CoHoSi in Pnma by DFT-r2SCAN -> V/N 16 Å3/atom
As₂Cd₃GeS₂ in P4̄m2 by DFT-r2SCAN -> V/N 25 Å3/atom
Sc2Te3 in P2/m by r2SCAN+rVV10 -> V/N 30 Å3/atom [measured: Sc2Te3 (Fddd): volume 29.41 Å³/atom (298 K, diffraction)]
Hg2In30O46(O2) in P1 by DFT-r2SCAN -> V/N 13 Å3/atom
Ca₄MnNi₄O₂₈P₇ in P1 by r2SCAN+U -> V/N 11 Å3/atom
AlGa₅Ta₂ in P4̄m2 by r2SCAN+rVV10 -> V/N 15 Å3/atom
Mo₆S₈Ti in P1 by DFT-r2SCAN -> V/N 18 Å3/atom
Ge₂Pt in P2₁/c by DFT-r2SCAN -> V/N 18 Å3/atom [measured: Ge2Pt (Pnnm): volume 17.39 Å³/atom (diffraction)]
Ba2Zr6N9 in P-31m by DFT-PBEsol -> V/N 15 Å3/atom
Ba₆CsIr₃O₁₈Ru₂ in C2/m by r2SCAN+rVV10 -> V/N 16 Å3/atom
Ag₅In₂Mn in Pmm2 by DFT-r2SCAN -> V/N 18 Å3/atom
CCl₂Sc₂ in R3̄m by rev-vdW-DF2 -> V/N 18 Å3/atom
AsCa₃N in Cmcm by DFT-r2SCAN -> V/N 22 Å3/atom [measured: AsCa3N (Pnma): volume 21.54 Å³/atom (diffraction)]
In₄O₉Sc₂ in P3̄c1 by DFT-r2SCAN -> V/N 12 Å3/atom
Cl₆NaRb₃Sr in R3̄c by r2SCAN+rVV10 -> V/N 31 Å3/atom
O₃Pd₂ in Cmmm by DFT-r2SCAN -> V/N 11 Å3/atom
Cu₆Ga₂S₃ScSi₂₈Zr₁₇ in Amm2 by DFT (LDA) -> V/N 16 Å3/atom
Li₃NbO₄ in Pmn2₁ by DFT-r2SCAN -> V/N 11 Å3/atom [measured: Li3NbO4 (C2/m): volume 9.39 Å³/atom (20 K, diffraction)]
TaPt5Al in P4/mmm by DFT-r2SCAN -> V/N 16 Å3/atom
Co₄IrPt₄ in C2/m by DFT-r2SCAN -> V/N 14 Å3/atom
quartz-type GeO₂ by DFT-r2SCAN -> V/N 14 Å3/atom [measured: volume 13.54 Å³/atom (298 K, diffraction)]
HfTiCN in P4/nmm by DFT-r2SCAN -> V/N 11 Å3/atom
B₂Fe₂GaH in Cmmm by DFT-r2SCAN -> V/N 8 Å3/atom
As₄BeSn₂Zn in I4̄ by DFT-r2SCAN -> V/N 24 Å3/atom
CuGaSe₄Si in I4̄ by DFT-HSE06 -> V/N 24 Å3/atom
CrPPd in P6̄2m by DFT-PBEsol -> V/N 14 Å3/atom
CdMgO₂ in Pna2₁ by DFT-r2SCAN -> V/N 14 Å3/atom
OsPt₃Si₂ in P4̄m2 by DFT-r2SCAN -> V/N 15 Å3/atom
P₁₄Tb₁₅ in I4/m by DFT-r2SCAN -> V/N 24 Å3/atom
Nb₃O₆Sc in P6₃/mcm by DFT-PBEsol -> V/N 12 Å3/atom
Li₄NbO₁₂Ta₃ in R3 by DFT-r2SCAN -> V/N 11 Å3/atom
Cs₂Nb₃Sb₃ in P6̄m2 by r2SCAN+rVV10 -> V/N 34 Å3/atom